First-principles data

Crystal  Space group  System  experimental value  Method  Computed band gap E_g [eV]
K4Na4AsPCl2  Pm  -  -  HSE03  0.44
PtPdSi4  R-3m  (11-20) surface, 4.4 Å film  -  DFT-PBE  0.00
ZrTiO4  Pmma  (100) surface, 3.9 Å film  bulk ZrTiO4 (alloy, Pbcn): band gap = 3.65 eV (diffuse reflectance at room temperature)  r2SCAN+D3(BJ)  3.28
Cd2ZnSe2Te  P3m1, no. 156  (11-20) facet, 6.6 Å film  -  HSE06@PBE  2.27
AlScN2  P4/mmm, no. 123  -  -  DFT-r2SCAN  1.13
WHf3O8  Cmmm, no. 65  -  -  DFT (LDA)  0.00
β-Ge3N4  P63/m  (0001) surface, 4.6 Å film  -  DFT-PBEsol  0.47
AgSe3  Im-3m  -  -  r2SCAN+D4  0.00
low cristobalite (SiO2)  -  (001) facet, 7.1 Å film  bulk SiO2 (phase not stated): band gap = 9.0 eV (300 K)  HSEsol  5.23
Cs2GeI6  Fm-3m  (111) surface, 6.5 Å film  -  DFT-PBEsol  0.00
Cd2SeTe  R3m, no. 160  -  -  HSE06@PBE  0.88
SnGe2O6  C2/c, no. 15  -  -  DFT-PBEsol  2.25
Au  Fm-3m  (111) surface, 9.3 Å film  bulk Au (Fm-3m): band gap = 0 eV (a metal, no gap)  DFT-PBE  0.00
GaB3Sb2P2  Cmm2, no. 35  -  -  DFT-PBEsol  0.00
SnZn2GeN4  Pc, no. 7  -  -  HSE06@PBE  1.88
β-Si3N4  -  -  Si3N4 (amorphous): band gap = 5.0 eV (approximate value)  HSE06@PBE  5.84